compound & symmetry & experiment & theory & result \\
\hline
gamma-FeO(OH) & Cmc21 & FeO(OH) (α (goethite), Pnma): ordered moment 4 μB (for Fe); FeO(OH) (goethite, Pnma): saturation magnetisation 0.0025 T (weak parasitic ferromagnetism, approximate) & r²SCAN+rVV10 & largest atomic moment 3.81 μB; magnetisation 0.00 T; lead of parallel spins over the best other order -178 meV per magnetic atom \\
monoclinic K2NaNi3O6 & C2/m, no. 12 & - & r²SCAN+U & largest atomic moment 1.02 μB; magnetisation 0.00 T; lead of parallel spins over the best other order -5 meV per magnetic atom \\
cubic Fe2IrSi & F-43m, no. 216 & - & r2SCAN & largest atomic moment 3.02 μB; magnetisation 1.23 T; size of the spin polarisation at Fermi level 2 %; lead of parallel spins over the best other order 173 meV per magnetic atom \\
triclinic Cs3NiO6 & P-1, no. 2 & - & r²SCAN+U & largest atomic moment 0.80 μB; magnetisation 0.00 T; lead of parallel spins over the best other order -3 meV per magnetic atom \\
rhombohedral AgClCr2S3 & R-3m, no. 166 & - & PBE & largest atomic moment 2.76 μB; magnetisation 0.51 T; lead of parallel spins over the best other order 15 meV per magnetic atom \\
Fe2O3 & Pnma & Fe2O3 (maghemite (γ)): saturation magnetisation 0.54 T (298 K); Fe2O3 (α, corundum, R-3c): ordered moment 5 μB (for Fe, approximate, neutron diffraction) & PBE & largest atomic moment 3.11 μB; magnetisation 0.00 T; lead of parallel spins over the best other order -658 meV per magnetic atom \\
hexagonal BeGaGd & P63/mmc, no. 194 & - & r2SCAN & largest atomic moment 7.16 μB; magnetisation 1.52 T; size of the spin polarisation at Fermi level 6 %; lead of parallel spins over the best other order 25 meV per magnetic atom \\
tetragonal As2FeU & P4/nmm, no. 129 & - & r2SCAN & largest atomic moment 2.94 μB; magnetisation 0.00 T; size of the spin polarisation at Fermi level 0.0 % \\
monoclinic Cl6FeW & Cc, no. 9 & - & r²SCAN+U+rVV10 & largest atomic moment 4.02 μB; magnetisation 0.12 T; lead of parallel spins over the best other order -72.5 meV per magnetic atom \\
Li5Fe2Si2O9 & P-1 & - & r²SCAN+U & largest atomic moment 3.64 μB; magnetisation 0.00 T; lead of parallel spins over the best other order -49 meV per magnetic atom \\
orthorhombic Ba2Fe2O5 & Pmma, no. 51 & BaFeO2.5 (monoclinic vacancy-ordered perovskite, P21/c): ordered moment 3.8 μB (for Fe, 300 K, neutron powder diffraction) & r2SCAN & largest atomic moment 3.77 μB; magnetisation 0.00 T; lead of parallel spins over the best other order -357 meV per magnetic atom \\
rhombohedral AlNb2Ni3 & R-3m, no. 166 & - & r2SCAN & largest atomic moment 0.56 μB; magnetisation 0.38 T; size of the spin polarisation at Fermi level 28 %; lead of parallel spins over the best other order 15 meV per magnetic atom \\